DFT results

Experiment gives Na2In2SiS6 (Cc) a band gap of 3.27 eV (monoclinic).
Q: What does DD-RSH-CAM with spin-orbit coupling give for monoclinic Na2In2SiS6 [Cc, #9] (single point on the r2SCAN geometry)?
A: The theoretical least direct gap is 4.45 eV.

Q: What does TASK give for orthorhombic CsTmZnTe3 [Cmcm, #63] (lattice parameters and atomic positions from r2SCAN+rVV10) (remark: 4f levels left out)?
A: The theoretical least direct gap is 2.51 eV.

Measurements on Li2In2SiS6 (Cc) find a band gap of 3.61 eV (powder).
Q: What does optB86b-vdW give for monoclinic Li2In2SiS6 [Cc, #9]?
A: The theoretical least direct gap is 2.05 eV.

Task: estimate the B3LYP result for β-Ag2Te [P21/c].
Answer: theoretical least direct gap 0.43 eV

Q: What does r2SCANh give for calcium metagermanate perovskite [Pnma, #62]?
A: The theoretical least direct gap is 3.89 eV.

Task: estimate the r2SCAN0 result for monoclinic Ba(N3)2 (barium azide) [P2_1/m, #11].
Answer: theoretical least direct gap 6.14 eV

Task: estimate the QSGW result for LiH [Fm-3m] (on the r2SCAN structure).
Answer: theoretical least direct gap 6.39 eV

In experiments on CdIn2S4 (Fd-3m), the smallest direct gap is 2.62 eV (300 K, absorption).
Q: What does PBE+D3 give for spinel cadmium indium sulfide?
A: The theoretical least direct gap is 1.36 eV.

Task: estimate the PBE0 result for Rb2TeI6 [Fm-3m] (on the r2SCAN+rVV10 structure).
Answer: theoretical least direct gap 2.71 eV

Task: estimate the HISS result for antifluorite sodium selenide [Fm-3m, #225] (lattice parameters and atomic positions from r2SCAN+rVV10).
Answer: theoretical least direct gap 3.45 eV

In the lab, UO2 (Fm-3m) shows a band gap of 2.0 eV (fluorite).
Task: estimate the HSEsol result for UO2 [Fm-3m].
Answer: theoretical least direct gap 2.28 eV

When Li2In2GeS6 (Cc) is measured, the band gap is 3.45 eV.
Q: What does HSE06 hybrid DFT give for Li2In2GeS6 [Cc]?
A: The theoretical least direct gap is 3.17 eV.

As measured, ZnGeAs2 (I-42d) has a band gap of 1.15 eV.
Task: estimate the GLLB-SC result for chalcopyrite ZnGeAs2 [I-42d] (on the r2SCAN structure).
Answer: theoretical least direct gap 0.49 eV

Q: What does QSGW with the vertex give for Li2SiO3 [Cmc21] (on the r2SCAN structure)?
A: The theoretical least direct gap is 10.08 eV.

Q: What does OFR2 give for half-Heusler HfPdSn?
A: The theoretical least direct gap is 1.44 eV.

Measurements on Na2ZnSn2S6 (Fdd2) find a band gap of 2.71 eV (orthorhombic).
Task: estimate the HSE06, corrected for spin-orbit coupling result for orthorhombic Na2ZnSn2S6 [Fdd2, #43].
Answer: theoretical least direct gap 2.86 eV

Task: estimate the r2SCANh result for orthorhombic silicon diselenide.
Answer: theoretical least direct gap 3.10 eV

Q: What does PBE+U give for FeSO4 [Pnma]?
A: The theoretical least direct gap is 3.56 eV.

Q: What does vdW-DF3-opt2 give for tetragonal Fe2Ge3 [P-4c2, #116]?
A: The theoretical least direct gap is 0.13 eV.

Task: estimate the HSE06 hybrid DFT result for monoclinic MnSiO3 (manganese metasilicate) [P2_1/c, #14].
Answer: theoretical least direct gap 4.21 eV

Q: What does r2SCAN+D4 give for rhombohedral RbBO2 (rubidium metaborate) [R-3c, #167]?
A: The theoretical least direct gap is 4.63 eV.

Task: estimate the CAM-B3LYP result for orthorhombic SmBiW2O9 [Pnma, #62] (single point on the r2SCAN geometry) (remark: 4f levels left out).
Answer: theoretical least direct gap 7.51 eV

Experiment gives CdSc2S4 (Fd-3m) an optical gap of 2.3 eV (spinel, optical absorption).
Task: estimate the DD-RSH-CAM with spin-orbit coupling result for cubic CdSc2S4 [Fd-3m, #227] (single point on the r2SCAN geometry).
Answer: theoretical least direct gap 2.44 eV

In experiments on Ba3GeS5 (Pnma), the band gap is 3.0 eV (orthorhombic, single crystal).
Q: What does G0W0 from HSE06 give for orthorhombic Ba3GeS5 [Pnma, #62] (lattice parameters and atomic positions from r2SCAN+rVV10)?
A: The theoretical least direct gap is 4.12 eV.